DFT results

Task: estimate the WC result for Ir2Rh2Cu in Cm.
Answer: electronic density of states near the Fermi level (within about 0.4 eV) 1.080 states/eV per atom

Q: What does DFT-LDA give for ordered InGaGeTe₂.₅Se₀.₅ in Amm2, no. 38?
A: The electronic density of states near the Fermi level (within about 0.4 eV) is 0.378 states/eV per atom.

Task: estimate the OFR2 result for ZrSn3Se8 in P2/m.
Answer: electronic density of states near the Fermi level (within about 0.4 eV) 0.265 states/eV per atom

Task: estimate the HISS result for Ti₅MoAl₂C₄ in P3̄m1, no. 164.
Answer: electronic density of states near the Fermi level (within about 0.4 eV) 0.237 states/eV per atom

Q: What does MN15-L give for Ca₄SnP in P4/mmm, no. 123?
A: The electronic density of states near the Fermi level (within about 0.4 eV) is 0.400 states/eV per atom.

Q: What does rMS-RPBEl give for MnGa₄ in Im3̄m, no. 229 (biaxial ε∥ = +2%, (111) plane)?
A: The electronic density of states near the Fermi level (within about 0.4 eV) is 0.278 states/eV per atom and the largest on-site spin moment is 1.727 Bohr magnetons.
As measured, unstrained MnGa4 (cubic PtHg4 type, Im-3m) has an ordered moment of 0.8 μB (for Mn, 1.5 K, neutron powder diffraction).

Q: What does DFT (PBEsol) give for PdIn in R3̄m, no. 166?
A: The electronic density of states near the Fermi level (within about 0.4 eV) is 0.352 states/eV per atom.

Q: What does TM give for ordered In₀.₅Ga₁.₅AsN in Pm, no. 6?
A: The electronic density of states near the Fermi level (within about 0.4 eV) is 0.096 states/eV per atom.

Task: estimate the WC result for LuB in P21/m.
Answer: electronic density of states near the Fermi level (within about 0.4 eV) 0.590 states/eV per atom

Task: estimate the DFT-LDA result for AlB₅P₅As in Pm, no. 6.
Answer: electronic density of states near the Fermi level (within about 0.4 eV) 0.094 states/eV per atom

Task: estimate the r2SCAN meta-GGA result for Gd3Ag2Al in P4/mmm.
Answer: electronic density of states near the Fermi level (within about 0.4 eV) 0.753 states/eV per atom, spin polarisation in the vicinity of the Fermi level 23.55 % and largest on-site spin moment 7.369 Bohr magnetons

Q: What does DFT (PBEsol) give for triniobium aluminide in P4/mmm, no. 123?
A: The electronic density of states near the Fermi level (within about 0.4 eV) is 0.703 states/eV per atom and the highest zone-center phonon frequency of the computed cell is 315.1 cm^-1.

Task: estimate the WC result for Ta₂Co₃Ru₃ in Fmmm, no. 69.
Answer: electronic density of states near the Fermi level (within about 0.4 eV) 1.088 states/eV per atom

Task: estimate the SCAN result for CsCl-type VFe (remark: doubtful).
Answer: electronic density of states near the Fermi level (within about 0.4 eV) 0.910 states/eV per atom, spin polarisation in the vicinity of the Fermi level 9.70 % and largest on-site spin moment 2.436 Bohr magnetons
Experimentally, it has an ordered moment of 0.9 μB (for Fe, ordered alloy, sublattice average, slight atomic disorder, neutron diffraction).

Q: What does WC give for CrCu₅ in Cmmm, no. 65?
A: The electronic density of states near the Fermi level (within about 0.4 eV) is 0.419 states/eV per atom and the largest on-site spin moment is 3.435 Bohr magnetons.

Task: estimate the r2SCAN+rVV10 result for La2Co4Sb3As in Amm2.
Answer: electronic density of states near the Fermi level (within about 0.4 eV) 0.460 states/eV per atom, spin polarisation in the vicinity of the Fermi level -15.29 %, largest on-site spin moment 1.058 Bohr magnetons and enthalpy of mixing ΔH_mix from the I4/mmm end members LaCo₂As₂ and LaCo₂Sb₂ 6.048 meV atom⁻¹